According to vdW-DF3-opt1, Ti2VAu (P4/mmm) has a density of electronic states g(E) within roughly 0.2 eV on either side of the Fermi level of 1.047 states/eV per atom, a ⟨vF⟩ of 3.044 10⁵ m/s and an E − E(P42/mmc) of 18.83 meV atom⁻¹.
According to LAK, Hf₃Zr₃N₂ (No. 155) (at 9 GPa) has a density of electronic states g(E) within roughly 0.2 eV on either side of the Fermi level of 0.649 states/eV per atom.
At the BEEF-vdW level, BaScRhO₆ (No. 149) shows a density of electronic states g(E) within roughly 0.2 eV on either side of the Fermi level of 0.658 states/eV per atom, a spin polarisation near the Fermi level of 67.46 % and a largest atomic spin magnetic moment of 0.926 μB.
According to HSE06, Y₆Cu₂ZnAg₃ (No. 107) has a ΔEf of -0.32 eV atom⁻¹.
According to HSE06, B2 SrO (at 20 GPa) has a calculated Eg of 4.24 eV. Experimentally, SrO (Fm-3m) at ambient pressure has a band gap of 5.8 eV.
At the PET-OMAD-S+D3(BJ) (machine-learned potential) level, Sc₂YAlN₄ (No. 8) shows a V/N of 11.0 Å^3/atom.
According to r²SCAN, ZnInGaSe₃Te (No. 1) has a hole effective mass (harmonic mean over directions) of 0.326 m_0.
At the SevenNet-0 (machine-learned potential) level, CsBaAs (P-62m) shows a ΔEf of -0.57 eV atom⁻¹.
According to PET-OMat-S (machine-learned potential), AgIn₅ (No. 65) (+0.8% biaxial strain parallel to (100)) (remark: doubtful: it relaxed to a cell whose proportions differ from the given one's by over 8%) has a ΔE vs. the undeformed cell of 0.387 meV atom⁻¹ and an avg. in-plane stress (+ = tension) of 0.296 GPa.
According to LDA, CsSbTe2 (R3m) has a calculated Eg of 0.60 eV.
At the HSE06 level, MnBSbO (No. 26) (using the MnBAsO cell parameters) shows a largest atomic spin magnetic moment of 3.979 μB.
According to HSE06, Al2Ga2S5Se (C2) (+1.5% biaxial strain in the (001) plane, other dimensions held) (remark: doubtful: two programs disagree under PBEsol) has a ΔE vs. the undeformed cell of 5.970 meV atom⁻¹.
According to r²SCAN, VCu₈ (No. 139) (remark: not the ground state) has a density of 8.659 g cm⁻³, a ⟨dNN⟩ of 2.511 Å, an a-axis lattice constant of 7.615 Å, a c-axis lattice parameter of 3.699 Å and an avg. NN distance at the Cu site (12 neighbors) of 2.562 Å.
At the PET-MAD-S 1.6+D3(BJ) (machine-learned potential) level, K2CuAuC4 (P4/mmm) shows a bulk modulus of 37 GPa.
According to PBEsol, C15 TiCr₂ has a V/N of 13.0 Å^3/atom. As measured, TiCr2 (P63/mmc) has a volume of 14.05 Å³/atom (diffraction).
At the r²SCAN level, ZrBi₂Sb (No. 36) shows a density of electronic states g(E) within roughly 0.2 eV on either side of the Fermi level of 0.433 states/eV per atom, a GH of 37.70 GPa, a Hill Young's modulus EH of 95.62 GPa, a VRH Poisson's ratio of 0.268, a longitudinal sound velocity vl (polycrystalline) of 3.511 km/s and a polycrystalline shear wave velocity of 1.976 km/s.
At the PBEsol level, In₄N₂PAs (No. 25) (at 3 GPa) shows a V/N of 19.9 Å^3/atom.
According to r²SCAN, ZrGe₂Si₃N₈ (No. 9) has a ΔEf of -0.90 eV atom⁻¹.
According to GFN1-xTB (tight binding), Rh (Fm-3m) (-2% biaxial strain in the (110) plane) has a V/N of 14.0 Å^3/atom. As measured, unstrained Rh (Fm-3m) has a volume of 13.75 Å³/atom (diffraction).
According to HSE06, K₂InBiCl₆ (No. 146) has a V/N of 34.9 Å^3/atom.
At the HSE06 level, body-centered cubic Ag₃PO₄ (+1.5% biaxial strain parallel to (001)) shows a calculated Eg of 1.78 eV.
According to PBEsol, BaYPt₄ (No. 216) has a spectral reflectance at 589 nm of 58.92 %, a n(589 nm) of 2.925, a k (589 nm) of 3.616, a n(193 nm) of 2.007 and a k (193 nm) of 1.895.
According to r²SCAN, RbGaHf₂O₆ (No. 123) has a V/N of 14.4 Å^3/atom.
According to r²SCAN, Lu₂AuCu (No. 26) has a ΔEf of -0.61 eV atom⁻¹.
According to MS2, CuAgAl₂Te₄ (No. 40) (remark: doubtful: it includes the strain energy of another functional's geometry) has a ΔEf of -0.29 eV atom⁻¹.
According to MACE-MPA-0 (machine-learned potential), Ba4ZnO5 (I4) has a lowest q = 0 optical phonon frequency ν_opt (minus sign if imaginary) of -144.5 cm^-1.
At the TASK level, ScHfCoZn (No. 99) (ferromagnetic order) (remark: doubtful) shows a net magnetization of 0.18 Bohr magnetons per atom.
According to AM05, CoNiPd2 (P-6m2) has a calculated Eg of 0.00 eV.
According to WC, Ni₃Cd (No. 139) has a calculated Eg of 0.00 eV.
According to r²SCAN, Sr2CaGa2P4 (P1) (+1.5% uniaxial strain along [100], other dimensions held) has a hole effective mass (harmonic mean over directions) of 0.356 m_0.
According to HSE06+D3, C₆H₈N₁₀O₁₀ (No. 2) (-0.8% biaxial strain parallel to (010)) has an a-axis lattice constant of 6.644 Å, a unit cell dimension b of 6.793 Å, a c-axis lattice parameter of 8.111 Å, a density of 1.857 g cm⁻³, a ⟨dNN⟩ of 1.202 Å and a shortest H–X distance (X in the first shell) of 1.021 Å. Experimentally, C6H8N10O10 (P-1) has a = 6.713, b = 6.77, c = 8.138 Å (173 K, X-ray diffraction, on the paper's own axes).
According to rev-vdW-DF2, HfZr₂S₄Se₂ (No. 164) has a V/N of 23.1 Å^3/atom.